Simulation summary

At the GAM level, TiWNi2Si2 [P21/m] shows a computed bandgap energy of 0.00 eV.
At the r2SCAN level, orthorhombic Pt₃Sc₂Zn₃Zr [Amm2, orthorhombic] shows a computed bandgap energy of 0.00 eV.
At the HISS level, AuCu4 [I4/m] shows a computed bandgap energy of 0.00 eV.
According to HSE06, cubic Al₃Co₈Ga₄Mn [Pm3̄m, cubic] has a computed bandgap energy of 0.00 eV.
According to HSE06, a (100) film of BaNi2Si (about 10 Å thick, with Ca for the outermost Ba) has a computed bandgap energy of 0.00 eV.
According to SOGGA, the (001) surface of AlSiP3 [Pnma] (9.1 Å film) has a computed bandgap energy of 0.21 eV.
According to PBEsol, CuSn2As3 [Cc] has a computed bandgap energy of 0.00 eV.
At the HSE06 level, orthorhombic CaNb₂Pt₂ [Fmmm, orthorhombic] shows a computed bandgap energy of 0.00 eV.
According to r2SCAN, a (010) film of TiTaO4 (about 11 Å thick (on the ordered crystal's own axes)) has a computed bandgap energy of 0.00 eV.
According to HSE06, a (101̄0)-oriented surface of hexagonal IrV₃Zr₂ [P6₃/mmc, hexagonal] (13.3-Å-thick slab) has a computed bandgap energy of 0.00 eV.
At the sX-LDA level, a (112̄0)-oriented surface of rhombohedral AsGaSZn [R3m, rhombohedral] (17.6-Å-thick slab) shows a computed bandgap energy of 1.85 eV.
At the PBEsol level, orthorhombic Cd₄HgSeTe₄ [Imm2, orthorhombic] shows a computed bandgap energy of 0.18 eV.
According to PBEsol, a (110)-oriented surface of cubic AuInSn [F4̄3m, cubic] (11.7-Å-thick slab) has a computed bandgap energy of 0.00 eV.
According to HSEsol, Ta3NbP4 [Imm2] has a computed bandgap energy of 0.00 eV.
At the HSE03 level, GaAl2BP4 [P3m1] shows a computed bandgap energy of 1.36 eV.
According to LDA, a (010)-oriented surface of monoclinic Al₂Ga₃P₄Sb [Cm, monoclinic] (7.9-Å-thick slab) has a computed bandgap energy of 1.12 eV.
At the PBEsol+D3 level, monoclinic AlBa₂CaGaP₄ [Cm, monoclinic] shows a computed bandgap energy of 0.26 eV.
At the HISS+SOC level, a 2D sheet of orthorhombic MoS₄Ta [Pmma, orthorhombic] (N = 2 layers) shows a computed bandgap energy of 0.00 eV.
According to r²SCAN+rVV10, a (110)-oriented surface of tetragonal MnTa₄ [I4/m, tetragonal] (15.3-Å-thick slab) has a computed bandgap energy of 0.00 eV.
At the HSE06 level, the (010) surface of GdNbO4 [C2/c] (16.5 Å film) shows a computed bandgap energy of 4.83 eV. Experimentally, bulk GdNbO4 (monoclinic fergusonite, C2/c) has a band gap of 4.93 eV (powder, UV-vis diffuse reflectance).
According to HSE06, cubic Ce₂O₃S [Pn3̄m, cubic] has a computed bandgap energy of 2.60 eV.
At the r2SCAN level, monoclinic Au₃Ga₄Mg₂Sr₂Zn [Cm, monoclinic] shows a computed bandgap energy of 0.00 eV.
At the HSE06 level, a (100)-oriented surface of tetragonal Hf₄N₄V [I4/m, tetragonal] (13.8-Å-thick slab) shows a computed bandgap energy of 0.00 eV.
According to HSE06, a (112̄0)-oriented surface of hexagonal Al₂NiPtTi₂ [P6̄m2, hexagonal] (6.5-Å-thick slab) has a computed bandgap energy of 0.00 eV.
According to HISS, the (101) surface of V4MoMn5 [P4/mmm] (11.2 Å film) has a computed bandgap energy of 0.00 eV.
At the AM05 level, orthorhombic AgHf₂Ta [Ama2, orthorhombic] shows a computed bandgap energy of 0.00 eV.
At the TM level, a (010)-oriented surface of monoclinic Al₃As₄In₂P [Cm, monoclinic] (4.1-Å-thick slab) shows a computed bandgap energy of 2.00 eV.
According to PBEsol, a (100)-oriented surface of tetragonal LaNi₂PSn [P4/nmm, tetragonal] (4.3-Å-thick slab) has a computed bandgap energy of 0.00 eV.
According to TASK, a (100)-oriented surface of tetragonal K₂NaNbSe₄ [I4̄2m, tetragonal] (15.9-Å-thick slab) (remark: doubtful: the cells may differ in a second way, such as a distortion that only some of them made, so their differences needn't come from the stated change) has a computed bandgap energy of 2.50 eV.
According to HSE06, a (001)-oriented surface of monoclinic AgInTi [C2/m, monoclinic] (9.6-Å-thick slab) has a computed bandgap energy of 0.00 eV.
According to HSEsol, a 2D sheet of rhombohedral PtSe₆Sn₂ [R3̄, rhombohedral] (1-layer slab) has a computed bandgap energy of 2.08 eV.
At the HSE06 level, monoclinic Ca₄O₅S₃Sn₂ [Pm, monoclinic] shows a computed bandgap energy of 1.91 eV.